Computed values

## antiferrodistortive strontium titanium oxide
GGA-PBEsol results
mean electronic relative permittivity: 6.372
long-wavelength refractive index (mean over directions): 2.524
lab value: SrTiO3 (Pm-3m): electronic permittivity 6.1 (from refractive index squared), refractive index 2.409 (single crystal, at 589 nm, Verneuil boule)

## ScInN2 (P4/mmm, no. 123)
GGA-PBE results
remark: doubtful
mean electronic relative permittivity: 10.60
long-wavelength refractive index (mean over directions): 3.256

## Na2LiBi3S6 (C2/m, no. 12)
GGA-PBE results
mean electronic relative permittivity: 8.674
long-wavelength refractive index (mean over directions): 2.945

## KCu3O2 (R-3m, no. 166)
GGA-PBEsol results
remark: doubtful
mean electronic relative permittivity: 5.229

## ScLaBiAlO6 (R3, no. 146)
LDA results
mean electronic relative permittivity: 5.674
long-wavelength refractive index (mean over directions): 2.382
birefringence (extraordinary less ordinary index): -0.037

## InAlP2 (P3m1, no. 156)
GGA-PBEsol results
mean electronic relative permittivity: 9.380
long-wavelength refractive index (mean over directions): 3.063
lab value: InAlP2 (alloy, F-43m): refractive index 2.9251 (film, at 1735.21 nm, spectroscopic ellipsometry at 1.735 µm)

## CsGeCl3 (R3m)
r²SCAN results
mean electronic relative permittivity: 4.388
long-wavelength refractive index (mean over directions): 2.095

## antifluorite potassium chloroplatinate
GGA-PBE results
mean electronic relative permittivity: 3.375
long-wavelength refractive index (mean over directions): 1.837
birefringence (extraordinary less ordinary index): 0.000
lab value: refractive index 1.827 (at 577 nm, 298 K)

## Na2NbSbO6 (R3, no. 146)
GGA-PBE results
mean electronic relative permittivity: 3.814
long-wavelength refractive index (mean over directions): 1.953
birefringence (extraordinary less ordinary index): -0.394

## Hf2TiZrO8 (P-42m, no. 111)
GGA-PBEsol results
mean electronic relative permittivity: 5.649
long-wavelength refractive index (mean over directions): 2.377
birefringence (extraordinary less ordinary index): 0.000

## LiNbO3-type magnesium metasilicate
GGA-PBEsol results
mean electronic relative permittivity: 3.352
long-wavelength refractive index (mean over directions): 1.831
birefringence (extraordinary less ordinary index): 0.008
lab value: MgSiO3 (Pbca): electronic permittivity 2.66 (along c, 60 K, polarised infrared reflectance); MgSiO3 (enstatite, Pbca): size of the birefringence 0.009 (single crystal, at 589 nm, natural mineral, gamma minus alpha); MgSiO3 (phase not stated): refractive index 1.65 (at 589 nm)

## Al6Sb2PAs3 (P31m)
GGA-PBEsol results
remark: doubtful
mean electronic relative permittivity: 10.38
long-wavelength refractive index (mean over directions): 3.222